Calculated properties

PET-OMat-S (machine-learned potential) predicts that Mg<sub>2</sub>CuPt<sub>11</sub>Ga<sub>2</sub> (Cm) (distant pair) has a pairwise interaction energy ΔE<sub>int</sub> (positive = repulsive) of -0.165 eV.
DFT (PBEsol) gives CuNiAl<sub>3</sub> (Cmcm) a cell volume per atom of 13.2 A^3/atom.
DFT (r2SCAN) predicts that W substituting for Hf in HfCoSi (Pnma) (12.5% W) has a density of electronic states g(E) within roughly 0.4 eV on either side of the Fermi level of 0.577 states/eV per atom.
DFT (PBEsol) gives a neutral Pt-on-Mo antisite in MoPt7 (I4/mmm) (40-atom cell) a density of electronic states g(E) within roughly 0.4 eV on either side of the Fermi level of 1.095 states/eV per atom.
DFT (PBEsol) predicts that Y<sub>U</sub> in UIr<sub>2</sub> (Fd-3m) (substitution level 1/8) has a cell length a of 7.440 Å, a doped-site bond distance d<sub>avg</sub>, averaged over the 16 nearest neighbours of 3.145 Å and a lattice volume change on a per-atom basis of 0.387 %.
DFT (PBEsol) gives Hf<sub>3</sub>Te (100) (I-4) (d<sub>slab</sub> = 11.1 Å) a work function of 3.56 eV.
EAM (force field) gives omega-Ta (P6/mmm) a cell volume per atom of 17.4 A^3/atom. Experimentally, Ta (P-421m) has a volume of 18.34 Å³/atom (diffraction).
hybrid DFT (HSE06) gives BeZnS<sub>2</sub> (100) (Pna2<sub>1</sub>) (d<sub>slab</sub> = 12.4 Å) a surface energy γ of 0.49 J/m2.
DFT (r2SCAN) gives neutral Vac<sub>Cs</sub> in Cs<sub>2</sub>TiBr<sub>5</sub>I (I4mm) (periodic cell with 36 atoms) an average outward displacement of the defect's nearest neighbors of 0.020 Å and a maximum atomic displacement in the host lattice of 0.078 Å.
MS2 predicts that Ge<sub>P</sub> (site 4 of 5) in In<sub>4</sub>Al<sub>4</sub>P<sub>5</sub>Sb<sub>3</sub> (Pm) (substitution level 1/10) (remark: doubtful: it includes the strain energy of another functional's geometry) has an energy of substitution of 1.17 eV.
DFT (r2SCAN) gives Ba<sub>2</sub>CaNbO<sub>6</sub> (010) (C2/m) (d<sub>slab</sub> = 5.9 Å) a calculated band gap of 0.00 eV.
HSE12s predicts that V<sub>4</sub>GeSiN<sub>2</sub> (11-20) (P-6m2) (d<sub>slab</sub> = 7.3 Å) has a work function of 4.12 eV.
r²SCAN+D3(BJ) predicts that a free-standing 2D crystal of Ti<sub>2</sub>Sn<sub>3</sub>Se<sub>10</sub> (C2/m) (layer number N = 1) has a cleavage energy of 0.32 J/m2.
rVV10 predicts that a free-standing 2D crystal of 1T-TaTe<sub>2</sub> (P-3m1) (thickness of 2 layers) has a density of electronic states g(E) within roughly 0.2 eV on either side of the Fermi level of 0.648 states/eV per atom.
DFT (PBEsol) gives neutral Vac<sub>Ba</sub> (7-fold site) in Ba<sub>2</sub>AgCu (P-1) (pure-element reservoirs, 32-atom supercell) an energy of formation of 1.77 eV.
hybrid DFT (HSE06) gives the (110) surface of Al2SiS (I-42d) (11.7 Å film) an IP of 5.53 eV.